With r2SCAN meta-GGA, we obtain for ScAgS$_{2}$ (P3m1) a volume per atom of 20.9 Å³ per atom. With DFT (PBEsol), we obtain for cubic Laves phase MgCu$_{2}$ a volume per atom of 13.9 Å³ per atom. As measured, it has a volume of 14.42 Å³/atom (diffraction). With vdW-DF-cx, we obtain for rock-salt TiN (Fm-3m) (at 10 GPa) a volume per atom of 9.1 Å³ per atom. Experiment gives TiN (Fm-3m) at ambient pressure a volume of 9.51 Å³/atom (diffraction). With DFT-LDA, we obtain for NbW$_{3}$ (P4/mmm) a volume per atom of 15.8 Å³ per atom. Calculations on Ti2HfC2N (I4mm) with PET-OMat-S (machine-learned potential) yield a volume per atom of 10.9 Å³ per atom. With DFT (PBEsol), we obtain for CuSn$_{3}$ (P4/mmm) a volume per atom of 22.2 Å³ per atom. Calculations on zinc blende ZnS (F$\bar{4}$3m) with PET-OMat-S (machine-learned potential) yield a volume per atom of 20.2 Å³ per atom. In the lab, it shows a volume of 19.78 Å³/atom (diffraction). With GFN1-xTB (tight binding), we obtain for SiGe (P$\bar{3}$m1) a volume per atom of 23.0 Å³ per atom. Calculations on SnSi$_{3}$ (Fmm2) with DFT (PBE) yield a volume per atom of 25.2 Å³ per atom. With PET-OMat-S (machine-learned potential), we obtain for wurtzite cadmium telluride (P6$_{3}$mc) a volume per atom of 36.4 Å³ per atom. As measured, CdTe (F-43m) has a volume of 34.01 Å³/atom (diffraction). With vdW-DF-C09, we obtain for Pt2Si (I4/mmm) (+0.75% uniaxial strain along [100]) a volume per atom of 15.6 Å³ per atom. When unstrained Pt2Si (I4/mmm) is measured, the volume is 15.49 Å³/atom (diffraction). Calculations on tetragonal yttrium dicarbide (I4/mmm) (pressurized to 12 GPa) with DFT (PBE) yield a volume per atom of 12.7 Å³ per atom. As measured, YC2 (I4/mmm) at ambient pressure has a volume of 13.95 Å³/atom (diffraction). Calculations on SnSi$_{5}$ (I$\bar{4}$m2) (biaxially strained by +1.5% in the (001) plane) with r2SCAN meta-GGA yield a volume per atom of 22.7 Å³ per atom. Calculations on ScAlP2 (P3m1) with DFT (PBEsol) yield a volume per atom of 22.9 Å³ per atom. Calculations on rhombohedral perovskite potassium niobium oxide with DFT (PBEsol) yield a volume per atom of 12.8 Å³ per atom. In the lab, KNbO3 (P4mm) shows a volume of 12.98 Å³/atom (diffraction). Calculations on Si$_{4}$Ge$_{3}$C (P$\bar{4}$3m) with GFN1-xTB (tight binding) yield a volume per atom of 19.5 Å³ per atom.